Relaxed structures from a DFT study of Ru on Al's site in AlAs (F-43m)

They can include metastable forms and reference structures, such as a clean host or a free molecule. Learned potentials proposed many of the starting structures, and made any amorphous part.

A periodic cell (Al26As27Ru, atomic moments summing to 0.7 μB), relaxed in r2SCAN:
54
Lattice="-8.5181 0 8.5181 0 8.5181 8.5181 -8.5181 8.5181 0" pbc="T T T"
Al -2.821 0.039 2.828
Al -5.673 2.861 2.829
Al -8.492 5.705 2.841
Al -8.504 11.339 2.837
As -4.245 4.26 4.256
As -7.079 7.106 4.278
As -9.929 9.951 4.27
Al -5.676 0.038 5.682
Al -11.347 5.695 5.675
Al -5.675 5.661 5.683
Al -8.508 8.525 5.684
Al -11.339 11.378 5.683
As -7.097 4.242 7.1
As -9.923 7.103 7.099
As -4.268 7.107 7.085
As -12.751 9.95 7.092
As -7.088 9.953 7.097
As -9.922 12.804 7.097
Ru -8.509 0.067 8.512
Al -14.18 5.706 8.529
Al -8.507 5.672 8.515
Al -2.826 5.712 8.497
Al -11.339 8.525 8.515
Al -5.674 8.524 8.515
Al -14.187 11.338 8.515
Al -8.505 11.377 8.515
As -9.92 4.241 9.925
As -12.743 7.106 9.942
As -7.091 7.104 9.929
As -9.924 9.954 9.932
As -4.263 9.952 9.936
As -12.769 12.795 9.932
As -7.089 12.804 9.932
As -9.869 15.679 9.889
As -15.582 9.861 9.961
Al -11.336 5.662 11.345
Al -8.506 8.524 11.346
Al -11.343 11.374 11.349
Al -5.669 5.694 11.352
Al -14.148 8.505 11.392
As -9.934 7.106 12.752
As -12.766 9.974 12.774
As -7.084 9.951 12.757
As -15.605 12.795 12.77
As -9.932 12.797 12.774
As -12.767 15.637 12.772
Al -8.52 5.71 14.192
Al -11.378 8.513 14.16
Al -8.516 11.343 14.185
Al -14.19 11.374 14.197
As -9.954 9.885 15.579
As -12.764 12.795 15.608
As -15.651 15.678 15.669
Al -11.35 11.341 17.023

A periodic cell (Al26As27Ru, charge +1), relaxed in HSE06:
54
Lattice="-8.5181 0 8.5181 0 8.5181 8.5181 -8.5181 8.5181 0" pbc="T T T"
Al -2.836 2.831 0.04
Al -5.667 5.665 0.035
Al -2.857 0.048 2.845
Al -5.686 2.848 2.842
Al -0.046 2.835 2.829
Al -2.851 5.685 2.843
Al -5.687 8.509 2.839
Al -8.498 5.665 2.855
As -4.267 4.268 4.258
As -7.106 7.108 4.259
As -9.944 9.942 4.271
Al -5.677 0.048 5.671
Al -8.492 2.83 5.691
Al -2.849 2.847 5.674
Al -11.357 5.675 5.688
Al -5.686 5.684 5.671
Al -0.042 5.668 5.663
Al -8.524 8.517 5.685
Al -2.844 8.509 5.682
Al -5.69 11.348 5.681
As -7.109 4.28 7.094
As -9.946 7.103 7.096
As -4.276 7.11 7.091
As -12.768 9.942 7.1
As -7.109 9.942 7.098
As -9.945 12.772 7.098
Al -5.697 2.836 8.472
Al -8.527 5.69 8.517
Al -2.866 5.669 8.477
Al -11.356 8.515 8.52
Al -5.698 8.517 8.515
Al -8.526 11.352 8.518
Ru -8.521 16.98 8.522
As -9.946 4.279 9.938
As -12.78 7.11 9.942
As -7.108 7.103 9.938
As -15.685 9.886 9.872
As -9.945 9.942 9.936
As -4.285 9.942 9.935
As -12.794 12.765 9.935
As -7.108 12.775 9.937
As -9.923 15.644 9.909
Al -5.696 5.677 11.347
Al -8.528 8.518 11.348
Al -11.362 11.349 11.354
As -9.948 7.109 12.772
As -12.784 9.946 12.777
As -7.109 9.942 12.763
As -15.626 12.766 12.768
As -9.946 12.763 12.787
As -12.785 15.612 12.777
As -12.775 12.761 15.616
As -15.648 15.644 15.644
As -9.881 9.88 15.685

A periodic cell (Al26As27Ru, charge -1, net moment 2 μB), relaxed in HSE06:
54
Lattice="-8.5181 0 8.5181 0 8.5181 8.5181 -8.5181 8.5181 0" pbc="T T T"
Al -2.85 5.678 2.828
As -4.27 4.246 4.25
As -7.103 7.092 4.241
As -9.942 9.934 4.232
Al -5.687 5.677 5.673
Al -8.525 8.509 5.657
Al -11.374 11.325 5.667
Al -8.531 14.179 5.678
As -7.106 4.257 7.088
As -9.951 7.1 7.088
As -4.253 7.094 7.085
As -12.812 9.932 7.096
As -7.098 9.931 7.082
As -9.955 12.749 7.082
Ru -8.522 0.013 8.514
Al -5.713 2.828 8.542
Al -8.527 5.671 8.51
Al -11.385 8.509 8.512
Al -5.671 8.509 8.508
Al -8.527 11.339 8.51
Al -11.35 14.184 8.509
Al -5.704 14.183 8.508
As -9.949 4.257 9.932
As -12.803 7.093 9.934
As -7.104 7.099 9.931
As -15.629 9.929 9.94
As -9.957 9.93 9.937
As -4.243 9.934 9.921
As -7.101 12.75 9.936
As -12.788 12.78 9.926
As -9.861 15.579 9.855
Al -8.498 2.833 11.333
Al -14.221 8.544 11.34
Al -8.526 14.179 11.341
Al -11.307 17.006 11.293
Al -5.678 5.679 11.357
Al -8.529 8.51 11.363
Al -5.683 11.324 11.351
Al -11.378 11.357 11.362
As -9.953 7.093 12.778
As -12.784 9.925 12.771
As -7.115 9.935 12.788
As -15.625 12.781 12.766
As -9.946 12.78 12.773
As -12.785 15.65 12.77
Al -11.348 8.546 14.202
Al -8.559 11.349 14.209
Al -14.193 11.357 14.178
Al -11.375 14.193 14.183
Al -14.267 17.005 14.244
As -9.94 9.927 15.604
As -12.783 12.779 15.613
As -15.712 15.577 15.681
Al -11.339 11.345 16.994

A periodic cell (Al26As27Ru, charge -3), relaxed in HSE06:
54
Lattice="-8.5181 0 8.5181 0 8.5181 8.5181 -8.5181 8.5181 0" pbc="T T T"
As -7.093 7.128 4.188
As -9.941 9.934 4.209
As -4.264 4.266 4.255
Al -8.513 8.511 5.639
Al -8.506 2.967 5.654
Al -5.658 5.749 5.657
Al -11.374 11.319 5.665
Al -2.069 8.036 6.446
As -7.06 4.331 7.092
As -9.959 7.115 7.081
As -12.831 9.934 7.098
As -7.086 9.928 7.08
As -9.959 12.743 7.079
As -4.224 7.047 7.154
Al -11.377 2.962 8.523
Al -8.524 5.706 8.513
Al -11.399 8.513 8.527
Al -5.64 8.515 8.508
Al -8.525 11.338 8.511
Al -5.759 14.24 8.48
Al -5.794 2.779 8.574
Al -11.381 14.109 8.591
As -15.826 9.788 9.737
As -9.854 15.605 9.755
As -12.851 7.129 9.945
As -7.092 7.126 9.943
As -4.224 9.957 9.927
As -7.098 12.76 9.941
As -9.947 4.329 9.974
As -9.956 9.93 9.952
As -12.821 12.687 9.969
Al -8.467 2.781 11.248
Al -14.255 8.722 11.304
Al -8.558 14.236 11.284
Al -11.288 16.97 11.26
Al -11.382 5.747 11.378
Al -8.528 8.515 11.394
Al -5.675 11.332 11.357
Al -14.202 14.161 11.354
Al -11.449 11.259 11.454
As -15.585 12.688 12.736
As -9.961 12.822 12.706
As -9.881 7.045 12.809
As -7.108 9.959 12.807
As -12.799 15.648 12.757
As -12.677 9.733 12.88
Al -14.102 11.26 14.107
Al -16.965 14.109 14.174
Al -11.38 14.186 14.175
Al -14.298 16.973 14.266
As -10.146 10.331 15.395
As -12.85 12.824 15.596
As -15.808 15.613 15.7
Ru -8.9 8.57 16.664

A periodic cell (Al26As27Ru, charge -1), relaxed in HSE06:
54
Lattice="-8.5181 0 8.5181 0 8.5181 8.5181 -8.5181 8.5181 0" pbc="T T T"
Al -2.819 5.606 2.807
Al -8.467 11.288 2.837
Al -5.613 8.47 2.91
As -4.266 4.233 4.253
As -7.088 7.066 4.283
As -9.938 9.926 4.263
Al -2.92 8.477 5.596
Al -5.71 5.607 5.702
Al -8.517 8.497 5.679
Al -11.357 11.343 5.683
As -7.127 4.166 7.108
As -9.939 7.075 7.1
As -4.291 7.071 7.075
As -12.778 9.925 7.099
As -7.11 9.942 7.095
As -9.948 12.792 7.087
Al -2.856 11.299 8.445
Ru -8.538 0.252 8.501
Al -8.527 5.621 8.51
Al -2.803 5.738 8.519
Al -11.361 8.497 8.521
Al -5.691 8.499 8.502
Al -8.525 11.376 8.512
Al -14.208 11.285 8.571
As -9.818 15.74 9.814
As -9.927 4.166 9.912
As -12.758 7.067 9.949
As -7.116 7.077 9.92
As -9.944 9.942 9.926
As -4.274 9.928 9.92
As -12.771 12.797 9.917
As -7.102 12.793 9.937
As -15.536 9.782 10.029
Al -8.535 8.499 11.343
Al -2.807 8.511 11.311
Al -5.694 11.343 11.341
Al -11.365 11.368 11.348
Al -8.536 14.254 11.314
Al -14.2 14.189 11.354
As -9.962 7.07 12.742
As -9.942 12.804 12.748
As -7.116 9.929 12.759
As -12.787 9.966 12.768
As -15.635 12.798 12.785
As -12.788 15.637 12.768
Al -8.517 5.738 14.23
Al -5.729 8.511 14.228
Al -8.591 11.301 14.174
Al -14.207 11.368 14.191
Al -11.374 14.191 14.182
As -10.055 9.829 15.49
As -12.807 12.804 15.617
As -15.745 15.741 15.734
Al -14.247 14.255 17.022

A periodic cell (Al26As27Ru, charge -2, net moment 1 μB), relaxed in HSE06:
54
Lattice="-8.5181 0 8.5181 0 8.5181 8.5181 -8.5181 8.5181 0" pbc="T T T"
Al -5.677 8.519 2.845
As -4.261 4.231 4.25
As -7.097 7.068 4.247
As -9.932 9.926 4.231
Al -5.689 5.651 5.686
Al -8.514 8.499 5.656
Al -11.359 11.317 5.676
As -7.102 4.215 7.094
As -9.942 7.085 7.089
As -4.248 7.068 7.091
As -12.809 9.925 7.098
As -7.095 9.934 7.083
As -9.95 12.769 7.079
Ru -8.563 0.185 8.47
Al -8.521 5.641 8.508
Al -11.381 8.498 8.514
Al -5.663 8.501 8.501
Al -8.521 11.361 8.508
Al -11.301 14.224 8.549
Al -14.235 11.306 8.581
As -9.781 15.662 9.807
As -9.935 4.214 9.927
As -12.795 7.071 9.932
As -7.099 7.085 9.924
As -9.949 9.932 9.929
As -4.235 9.923 9.92
As -12.777 12.786 9.915
As -7.091 12.768 9.937
As -15.593 9.851 9.973
Al -11.35 5.651 11.332
Al -16.971 11.311 11.326
Al -5.683 11.317 11.341
Al -8.55 14.211 11.311
Al -11.278 16.978 11.274
Al -8.527 8.499 11.356
Al -11.374 11.362 11.362
Al -14.183 14.186 11.36
As -9.94 7.068 12.768
As -12.779 9.923 12.765
As -7.109 9.924 12.783
As -15.625 12.786 12.77
As -9.939 12.791 12.762
As -12.78 15.657 12.766
Al -11.371 8.509 14.166
Al -8.577 11.33 14.194
Al -14.181 11.361 14.172
Al -17.004 14.217 14.231
Al -11.378 14.185 14.174
Al -14.28 16.979 14.261
As -10.018 9.921 15.507
As -12.788 12.79 15.616
As -15.764 15.666 15.743
Al -11.34 11.324 16.964
Al -14.253 14.221 16.992

A periodic cell (Al26As27Ru, charge -2, net moment 3 μB), relaxed in HSE06:
54
Lattice="-8.5181 0 8.5181 0 8.5181 8.5181 -8.5181 8.5181 0" pbc="T T T"
As -4.264 4.262 4.247
As -7.099 7.085 4.231
As -9.94 9.93 4.241
Al -5.694 5.674 5.68
Al -8.516 8.501 5.654
Al -11.359 11.344 5.671
As -7.103 4.231 7.088
As -9.942 7.088 7.087
As -4.246 7.086 7.085
As -12.79 9.929 7.088
As -7.103 9.932 7.087
As -9.944 12.781 7.084
Al -8.521 5.649 8.507
Al -11.376 8.502 8.513
Al -5.668 8.502 8.502
Al -8.521 11.364 8.508
Al -14.224 11.318 8.552
Al -11.332 14.208 8.55
As -9.94 4.232 9.926
As -12.8 7.085 9.928
As -7.103 7.089 9.927
As -15.62 9.917 9.93
As -9.941 9.932 9.926
As -4.253 9.93 9.925
As -12.782 12.768 9.915
As -7.1 12.783 9.93
As -9.919 15.62 9.909
Al -11.351 5.673 11.334
Al -14.221 8.55 11.327
Al -16.995 11.318 11.325
Al -5.686 11.343 11.341
Al -8.566 14.208 11.32
Al -11.334 16.988 11.322
Al -8.527 8.502 11.361
Al -11.372 11.352 11.359
Al -14.195 14.172 11.353
As -9.944 7.084 12.781
As -12.781 9.918 12.766
As -7.104 9.931 12.773
As -15.632 12.768 12.765
As -9.931 12.768 12.766
As -12.781 15.616 12.766
Al -11.341 8.548 14.204
Al -8.568 11.32 14.206
Al -14.188 11.353 14.175
Al -16.997 14.208 14.212
Al -11.367 14.17 14.179
Al -14.228 16.988 14.21
As -9.948 9.925 15.596
As -12.781 12.768 15.617
As -15.642 15.621 15.625
Ru -8.527 8.535 17.021
Al -11.339 11.32 16.979
Al -14.23 14.208 16.981

A periodic cell (Al26As27Ru, charge +1), relaxed in DD-RSH-CAM with forces of up to 0.11 eV/Å left:
54
Lattice="-8.5181 0 8.5181 0 8.5181 8.5181 -8.5181 8.5181 0" pbc="T T T"
Al -2.833 2.829 0.037
Al -5.668 5.667 0.034
Al -2.857 0.049 2.845
Al -5.686 2.848 2.842
Al -0.044 2.833 2.826
Al -2.85 5.685 2.843
Al -5.69 8.513 2.836
Al -8.499 5.667 2.854
As -4.267 4.268 4.258
As -7.106 7.109 4.258
As -9.943 9.943 4.271
Al -5.678 0.049 5.671
Al -8.495 2.828 5.694
Al -2.849 2.847 5.674
Al -11.357 5.674 5.688
Al -5.686 5.684 5.671
Al -0.042 5.67 5.664
Al -8.523 8.516 5.684
Al -2.841 8.513 5.685
Al -5.69 11.348 5.68
As -7.11 4.279 7.094
As -9.946 7.103 7.096
As -4.275 7.111 7.09
As -12.768 9.942 7.101
As -7.109 9.942 7.098
As -9.945 12.773 7.098
Al -5.699 2.834 8.474
Al -8.527 5.689 8.517
Al -2.865 5.671 8.477
Al -11.356 8.515 8.521
Al -5.697 8.517 8.515
Al -8.526 11.351 8.518
Ru -8.52 16.972 8.523
As -9.946 4.279 9.938
As -12.781 7.111 9.942
As -7.108 7.103 9.938
As -15.691 9.882 9.866
As -9.946 9.942 9.936
As -4.285 9.944 9.933
As -12.793 12.765 9.934
As -7.108 12.775 9.937
As -9.922 15.647 9.908
Al -5.696 5.676 11.347
Al -8.529 8.517 11.349
Al -11.362 11.349 11.355
As -9.95 7.111 12.773
As -12.784 9.944 12.777
As -7.111 9.943 12.763
As -15.626 12.766 12.768
As -9.945 12.764 12.787
As -12.785 15.612 12.777
As -12.775 12.761 15.617
As -15.649 15.647 15.644
As -9.874 9.873 15.692

A periodic cell (Al26As27Ru, charge -1, net moment 2 μB), relaxed in DD-RSH-CAM:
54
Lattice="-8.5181 0 8.5181 0 8.5181 8.5181 -8.5181 8.5181 0" pbc="T T T"
Al -2.85 5.677 2.828
As -4.27 4.246 4.25
As -7.101 7.093 4.24
As -9.941 9.935 4.231
Al -5.688 5.677 5.674
Al -8.525 8.509 5.657
Al -11.375 11.324 5.667
Al -8.532 14.177 5.675
As -7.106 4.255 7.088
As -9.95 7.1 7.089
As -4.252 7.095 7.083
As -12.813 9.933 7.098
As -7.098 9.93 7.082
As -9.956 12.748 7.082
Al -8.527 5.669 8.51
Al -11.385 8.508 8.512
Al -5.67 8.509 8.508
Al -14.229 11.349 8.546
Al -8.527 11.339 8.51
Al -11.353 14.182 8.509
Al -5.702 14.181 8.508
As -9.949 4.256 9.932
As -12.804 7.094 9.936
As -7.105 7.1 9.93
As -15.625 9.937 9.945
As -9.957 9.93 9.937
As -4.242 9.935 9.92
As -7.1 12.749 9.937
As -12.787 12.782 9.928
As -9.869 15.57 9.863
Al -14.22 8.549 11.34
Al -17.013 11.354 11.335
Al -8.525 14.177 11.344
Al -11.308 17.007 11.294
Al -5.678 5.679 11.357
Al -8.529 8.509 11.363
Al -5.682 11.323 11.352
Al -11.378 11.356 11.361
As -9.955 7.094 12.778
As -12.784 9.926 12.771
As -7.116 9.936 12.789
As -15.623 12.782 12.768
As -9.948 12.781 12.771
As -12.785 15.65 12.77
Al -11.349 8.55 14.202
Al -14.193 11.356 14.178
Al -8.562 11.352 14.207
Al -11.375 14.194 14.183
Al -14.266 17.005 14.243
As -9.944 9.934 15.599
As -12.785 12.78 15.611
As -15.705 15.568 15.673
Ru -8.522 8.521 17.032
Al -11.341 11.347 16.99

A periodic cell (Al26As27Ru, charge -3), relaxed in DD-RSH-CAM:
54
Lattice="-8.5181 0 8.5181 0 8.5181 8.5181 -8.5181 8.5181 0" pbc="T T T"
As -7.093 7.129 4.185
As -9.941 9.933 4.209
As -4.264 4.267 4.256
Al -8.513 8.51 5.639
Al -8.506 2.968 5.653
Al -5.658 5.751 5.656
Al -11.373 11.319 5.666
Al -2.067 8.031 6.447
As -7.059 4.331 7.092
As -9.959 7.115 7.081
As -12.831 9.933 7.098
As -7.086 9.93 7.079
As -9.959 12.747 7.079
As -4.223 7.048 7.155
Al -11.378 2.963 8.523
Al -8.524 5.706 8.513
Al -11.4 8.512 8.527
Al -5.642 8.516 8.507
Al -8.526 11.34 8.511
Al -14.314 11.293 8.574
Al -11.38 14.11 8.595
As -15.83 9.781 9.732
As -9.854 15.613 9.754
As -12.854 7.13 9.945
As -7.092 7.127 9.943
As -4.223 9.956 9.927
As -7.098 12.762 9.941
As -9.947 4.329 9.976
As -9.957 9.932 9.951
As -12.821 12.684 9.97
Al -16.984 11.296 11.246
Al -14.254 8.724 11.304
Al -8.561 14.239 11.281
Al -11.288 16.968 11.262
Al -11.382 5.749 11.378
Al -8.528 8.516 11.393
Al -5.676 11.332 11.357
Al -14.202 14.16 11.353
Al -11.45 11.256 11.457
As -15.585 12.685 12.735
As -9.96 12.822 12.704
As -9.88 7.046 12.809
As -7.107 9.958 12.808
As -12.799 15.645 12.757
As -12.67 9.723 12.886
Al -14.099 11.257 14.106
Al -16.961 14.111 14.175
Al -11.38 14.184 14.176
Al -14.296 16.97 14.265
As -10.148 10.331 15.392
As -12.853 12.824 15.597
As -15.809 15.622 15.7
Ru -8.901 8.572 16.665
Al -14.28 14.244 16.995

A periodic cell (Al26As27Ru, charge -1), relaxed in DD-RSH-CAM:
54
Lattice="-8.5181 0 8.5181 0 8.5181 8.5181 -8.5181 8.5181 0" pbc="T T T"
Al -2.817 5.604 2.806
Al -8.464 11.286 2.837
Al -5.609 8.468 2.913
As -4.266 4.233 4.253
As -7.089 7.064 4.283
As -9.938 9.926 4.263
Al -2.923 8.475 5.593
Al -5.711 5.604 5.703
Al -8.517 8.497 5.678
Al -11.357 11.342 5.682
As -7.128 4.163 7.11
As -9.938 7.075 7.1
As -4.292 7.069 7.075
As -12.778 9.925 7.099
As -7.11 9.942 7.095
As -9.949 12.792 7.087
Al -2.857 11.298 8.443
Ru -8.537 0.262 8.502
Al -8.527 5.62 8.51
Al -2.801 5.739 8.52
Al -11.362 8.497 8.521
Al -5.691 8.499 8.502
Al -8.525 11.375 8.512
Al -14.207 11.283 8.574
As -9.818 15.746 9.811
As -9.926 4.163 9.911
As -12.757 7.065 9.949
As -7.116 7.077 9.92
As -9.944 9.942 9.926
As -4.274 9.928 9.92
As -12.77 12.798 9.916
As -7.102 12.793 9.937
As -15.531 9.782 10.033
Al -8.535 8.499 11.344
Al -2.807 8.509 11.31
Al -5.694 11.342 11.341
Al -11.364 11.369 11.347
Al -8.538 14.256 11.31
Al -14.2 14.189 11.355
As -9.962 7.069 12.742
As -9.94 12.806 12.746
As -7.116 9.928 12.76
As -12.787 9.967 12.768
As -15.637 12.8 12.786
As -12.788 15.637 12.768
Al -8.515 5.739 14.233
Al -5.73 8.509 14.229
Al -8.594 11.3 14.174
Al -14.208 11.369 14.192
Al -11.374 14.191 14.182
As -10.059 9.827 15.487
As -12.809 12.806 15.618
As -15.747 15.746 15.736
Al -14.25 14.257 17.02

A periodic cell (Al26As27Ru, charge -2, net moment 1 μB), relaxed in DD-RSH-CAM:
54
Lattice="-8.5181 0 8.5181 0 8.5181 8.5181 -8.5181 8.5181 0" pbc="T T T"
As -4.259 4.242 4.248
As -7.095 7.08 4.239
As -9.933 9.925 4.231
Al -5.681 5.668 5.68
Al -8.515 8.499 5.655
Al -11.348 11.333 5.67
As -7.092 4.235 7.093
As -9.942 7.088 7.091
As -4.243 7.076 7.1
As -12.789 9.937 7.09
As -7.096 9.925 7.088
As -9.943 12.771 7.092
Al -8.521 5.648 8.509
Al -11.379 8.502 8.512
Al -5.665 8.499 8.508
Al -8.518 11.35 8.511
Al -14.228 11.312 8.569
Al -11.321 14.201 8.567
As -9.936 4.229 9.932
As -12.791 7.084 9.938
As -7.102 7.086 9.931
As -15.639 9.87 9.896
As -9.947 9.928 9.934
As -4.233 9.917 9.924
As -12.786 12.77 9.929
As -7.093 12.765 9.935
As -9.844 15.617 9.864
Al -11.349 5.663 11.342
Al -14.229 8.547 11.323
Al -16.977 11.309 11.318
Al -5.673 11.324 11.338
Al -8.553 14.199 11.323
Al -11.297 16.965 11.298
Al -8.525 8.503 11.363
Al -11.374 11.35 11.37
Al -14.192 14.178 11.365
As -9.941 7.079 12.781
As -12.795 9.914 12.762
As -7.097 9.929 12.777
As -15.63 12.774 12.776
As -9.935 12.784 12.764
As -12.779 15.631 12.771
Al -11.367 8.523 14.188
Al -8.549 11.35 14.187
Al -14.184 11.352 14.181
Al -17.002 14.213 14.234
Al -11.371 14.175 14.184
Al -14.24 16.991 14.237
As -10.012 9.987 15.503
As -12.79 12.784 15.622
As -15.68 15.653 15.695
Ru -8.612 8.614 16.929
Al -11.346 11.336 16.984
Al -14.234 14.212 17.004

A periodic cell (Al26As27Ru, charge -2, net moment 3 μB), relaxed in DD-RSH-CAM:
54
Lattice="-8.5181 0 8.5181 0 8.5181 8.5181 -8.5181 8.5181 0" pbc="T T T"
As -7.106 7.09 4.229
As -9.943 9.928 4.236
As -4.255 4.242 4.252
Al -5.688 5.675 5.665
Al -8.519 8.503 5.656
Al -11.344 11.338 5.684
As -7.094 4.239 7.079
As -9.94 7.083 7.089
As -4.253 7.082 7.085
As -12.793 9.929 7.086
As -7.094 9.927 7.088
As -9.935 12.785 7.095
Al -8.518 5.644 8.51
Al -11.373 8.505 8.509
Al -5.662 8.502 8.513
Al -14.224 11.321 8.55
Al -8.519 11.353 8.512
Al -11.339 14.207 8.552
As -9.949 4.238 9.934
As -12.8 7.092 9.922
As -7.097 7.082 9.931
As -15.618 9.93 9.933
As -9.944 9.929 9.938
As -4.25 9.934 9.937
As -12.786 12.767 9.909
As -7.106 12.792 9.922
As -9.938 15.608 9.923
Al -11.361 5.678 11.339
Al -14.224 8.553 11.325
Al -16.998 11.321 11.325
Al -5.692 11.35 11.335
Al -8.572 14.206 11.325
Al -11.335 16.98 11.323
Al -8.516 8.504 11.365
Al -11.378 11.356 11.359
Al -14.188 14.17 11.36
As -9.943 7.086 12.777
As -12.784 9.918 12.764
As -7.092 9.934 12.778
As -15.638 12.768 12.762
As -9.934 12.766 12.769
As -12.78 15.624 12.765
Al -11.347 8.546 14.201
Al -8.563 11.325 14.203
Al -14.19 11.355 14.172
Al -16.996 14.207 14.208
Al -11.371 14.175 14.177
Al -14.223 16.98 14.21
As -9.961 9.94 15.584
As -12.778 12.767 15.614
As -15.627 15.607 15.604
Ru -8.531 8.525 17.018
Al -11.342 11.324 16.982
Al -14.224 14.209 16.972

A periodic cell (Al26As27Ru, net moment 1 μB), relaxed in HSE06:
54
Lattice="-8.5181 0 8.5181 0 8.5181 8.5181 -8.5181 8.5181 0" pbc="T T T"
Al -5.69 5.708 0.018
Al -2.841 0.037 2.834
Al -5.694 2.86 2.838
Al -8.517 5.706 2.848
Al -2.838 5.66 2.833
Al -8.524 11.336 2.843
Al -5.653 8.503 2.883
As -4.269 4.263 4.264
As -7.102 7.104 4.287
As -9.952 9.951 4.277
Al -2.883 8.513 5.649
Al -5.7 0.038 5.691
Al -2.844 2.86 5.69
Al -11.37 5.695 5.684
Al -5.699 5.66 5.695
Al -8.53 8.525 5.691
Al -5.695 11.374 5.687
As -7.12 4.238 7.11
As -9.946 7.104 7.108
As -4.289 7.106 7.094
As -12.777 9.952 7.1
As -7.111 9.952 7.106
As -9.946 12.804 7.106
Ru -8.532 0.07 8.522
Al -8.528 5.672 8.522
Al -2.846 5.713 8.508
Al -11.364 8.525 8.522
Al -5.693 8.524 8.524
Al -14.213 11.334 8.527
Al -2.852 11.339 8.508
Al -8.529 11.376 8.523
As -9.941 4.238 9.931
As -7.113 7.105 9.936
As -9.948 9.952 9.939
As -4.282 9.953 9.944
As -12.791 12.796 9.938
As -7.111 12.803 9.941
As -9.887 15.682 9.896
As -12.767 7.104 9.951
As -15.604 9.856 9.971
Al -5.691 5.694 11.359
Al -8.527 8.525 11.354
Al -11.366 11.375 11.356
As -9.957 7.107 12.76
As -12.789 9.972 12.78
As -7.108 9.953 12.767
As -15.63 12.797 12.779
As -9.954 12.798 12.781
As -12.79 15.638 12.78
Al -8.543 5.713 14.204
Al -8.544 11.341 14.195
As -9.978 9.882 15.584
As -12.789 12.797 15.619
As -15.678 15.685 15.68

A periodic cell (Al26As27Ru, net moment 1 μB), relaxed in DD-RSH-CAM:
54
Lattice="-8.5181 0 8.5181 0 8.5181 8.5181 -8.5181 8.5181 0" pbc="T T T"
Al -2.842 0.039 2.835
Al -5.694 2.86 2.838
Al -8.518 5.707 2.848
Al -2.837 5.657 2.832
Al -8.521 11.334 2.843
Al -5.65 8.503 2.885
As -4.269 4.262 4.265
As -7.1 7.103 4.288
As -9.952 9.951 4.279
Al -2.886 8.513 5.647
Al -5.699 0.04 5.69
Al -2.844 2.86 5.691
Al -11.37 5.696 5.683
Al -5.7 5.656 5.697
Al -8.53 8.524 5.691
Al -5.696 11.376 5.688
As -7.122 4.234 7.111
As -9.946 7.104 7.108
As -4.29 7.105 7.093
As -12.776 9.952 7.1
As -7.111 9.953 7.107
As -9.946 12.805 7.106
Ru -8.532 0.069 8.522
Al -14.208 5.709 8.535
Al -8.528 5.671 8.522
Al -2.845 5.715 8.509
Al -11.364 8.524 8.522
Al -5.693 8.524 8.524
Al -14.213 11.332 8.53
Al -2.852 11.336 8.504
Al -8.529 11.377 8.524
As -9.939 4.235 9.929
As -7.113 7.104 9.936
As -9.948 9.953 9.939
As -4.283 9.953 9.943
As -12.791 12.797 9.937
As -7.112 12.804 9.941
As -9.888 15.683 9.898
As -12.766 7.104 9.952
As -15.601 9.853 9.975
Al -5.69 5.694 11.36
Al -8.527 8.524 11.354
Al -11.365 11.376 11.355
As -9.959 7.107 12.759
As -12.789 9.975 12.78
As -7.108 9.954 12.766
As -15.631 12.799 12.779
As -9.954 12.799 12.781
As -12.79 15.64 12.78
Al -8.543 5.715 14.205
Al -8.547 11.34 14.195
As -9.982 9.882 15.58
As -12.789 12.799 15.619
As -15.676 15.687 15.679
